Computed values

| Crystal | Symmetry | Case | Functional | Remark | Result | lab value |
|---|---|---|---|---|---|---|
| SrCu₂O₂ | I4₁/amd | - | r²SCAN | - | volume 14.7 Å³ per atom | - |
| Cu₄In₃Sn₃ | P3m1 | - | OFR2 | doubtful: it includes the strain energy of another functional's geometry | formation energy -0.01 eV per atom | - |
| YSc₃In₂N₆ | Amm2 | -3.6% (001) biaxial strain | vdW-DF-cx | - | computed band gap 0.77 eV | - |
| Ta2MnIn | P4/mmm | - | vdW-DF2 | without LO-TO splitting | highest zone-center phonon 202 cm⁻¹ | - |
| GaAl7As8 | Pmm2 | - | HSE | doubtful | electron effective mass 0.32 electron masses | - |
| BaHfAs₂O₈ | P3̄m1 | keeping the BaHfP₂O₈ lattice | AM05 | - | electron effective mass 0.47 electron masses | - |
| NbCo2Ag | Fm-3m | - | LAK | - | volume 14.2 Å³ per atom | - |
| Hf₃Pt₂NiSi₃ | P3m1 | - | TASK | - | hole mass (harmonic mean over directions) 0.555 m_e | - |
| CsCuAs | C2/m | - | vdW-DF3-opt2 | doubtful: it includes the strain energy of another functional's geometry | formation energy -0.28 eV per atom | - |
| In₂S₂Te | R3m | -2.25% uniaxial deformation along [0001], cell otherwise fixed | LDA | - | density of states within about 0.2 eV of the Fermi level 0.252 states/eV per atom | - |
| CsPdBr₃ | P6₃/mmc | - | mBEEF | doubtful: it includes the strain energy of another functional's geometry | formation energy -1.04 eV per atom | - |
| Cu₂HgSnSSe₃ | Cm | - | PET-OMat-S+D3(BJ) (machine-learned potential) | - | shear modulus (Hill average) 18.70 GPa; Young's modulus (Hill average) 50.96 GPa; Poisson's ratio (Hill average) 0.363; longitudinal speed of sound in a polycrystal 3.709 km/s; transverse speed of sound in a polycrystal 1.720 km/s; elastic Debye temperature 201.4 K | - |
| Pb₂Zn₃S₅ | R3m | pressure: 1.5 GPa | r²SCAN | - | volume 24.0 Å³ per atom | - |
| AlGa | R-3m | - | LAK | - | computed band gap 0.00 eV | - |
| NbIrGa₅ | P4/mmm | pressure: 5 GPa | r²SCAN | - | density of states within about 0.2 eV of the Fermi level 0.432 states/eV per atom | - |
| LiLu2NbO6 | P21/c | +1.6% biaxial strain in the (010) plane, other dimensions held | HISS+SOC | - | computed smallest direct gap 6.059 eV | - |
| MgPtPd₂ | P4/mmm | - | HSE | - | elastic constant C13 140.2 GPa; elastic constant C33 197.8 GPa; elastic constant C44 77.48 GPa; Poisson's ratio (Hill average) 0.354; longitudinal speed of sound in a polycrystal 4.340 km/s; transverse speed of sound in a polycrystal 2.061 km/s | - |
| C₂H₆Zn | P2₁/c | pressure: 2 GPa | HSE06+D3 | - | volume 8.4 Å³ per atom | C2H6Zn (P21/c) at ambient pressure: volume 10.61 Å³/atom (150 K, diffraction) |
| MgSiCo₂ | Fm3̄m | - | r2SCAN+SOC | - | density of states within about 0.2 eV of the Fermi level 0.447 states/eV per atom | - |
| Ni₃Fe | I4/mmm | - | r²SCAN | - | magnetic moment 1.27 μB per atom | Fe0.25Ni0.75 (Pm-3m): saturation moment per atom 1.22 μB (single crystal, 300 K, atomically ordered, volume magnetization) |
| In₂GaSe₂S | P3m1 | shear strain of +3.6% between the [11̄00] and [0001] directions | rev-vdW-DF2 | - | hole mass (harmonic mean over directions) 0.119 m_e; energy relative to the unstrained cell 1.234 meV/atom; shear stress 0.425 GPa | - |
| PdAu2AgIn2 | R3m | - | BLYP | - | density of states within about 0.2 eV of the Fermi level 0.377 states/eV per atom | - |
| TaMoIrRh | Pmmm | keeping the WMoIrRh lattice | GGA-PBEsol | doubtful | mean Fermi velocity 5.782 10⁵ m/s | - |
| AlGaS₂Se | Cmc2₁ | +0.8% (010) biaxial strain | PBEsol+D3(BJ) | - | hole mass (harmonic mean over directions) 0.833 m_e | - |
| Lu₃Pb₇ | Cmmm | - | HSE | - | computed band gap 0.00 eV | - |
| Mo3Rh | Pm-3n | +0.75% biaxial strain in the (110) plane | r²SCAN | - | volume 15.4 Å³ per atom | - |
| CSe2 | P42/mnm | - | r2SCAN+D3(BJ) | - | lowest optical phonon at the zone centre (negative if imaginary) 31.16 cm⁻¹ | - |
| SO₂ | Aea2 | +2% uniaxial deformation along [010], cell otherwise fixed | B1WC | - | computed band gap 4.46 eV | - |
| SrZrO₃ | Cmcm | shear strain of +5.4% between the [100] and [001] directions | r2SCAN0 | - | computed smallest direct gap 6.151 eV | - |
| Ti₃Cu₄ | I4/mmm | +1.5% uniaxial deformation along [110], cell otherwise fixed | GGA-PBEsol | - | mean distance to the nearest neighbour 2.560 Å; shortest distance from Ti to its first shell of neighbours 2.586 Å; longest distance from Ti to its first shell of neighbours 3.120 Å | - |
| AgInAl₂O₄ | P6̄m2 | - | MACE-MPA-0 (machine-learned potential) | - | formation energy -2.16 eV per atom | - |
| BeCd₅S₄Te₂ | P3m1 | - | r²SCAN | - | shear modulus (Hill average) 17.75 GPa; Young's modulus (Hill average) 48.09 GPa; elastic constant C11 77.98 GPa; elastic constant C12 42.58 GPa; elastic constant C13 38.93 GPa | - |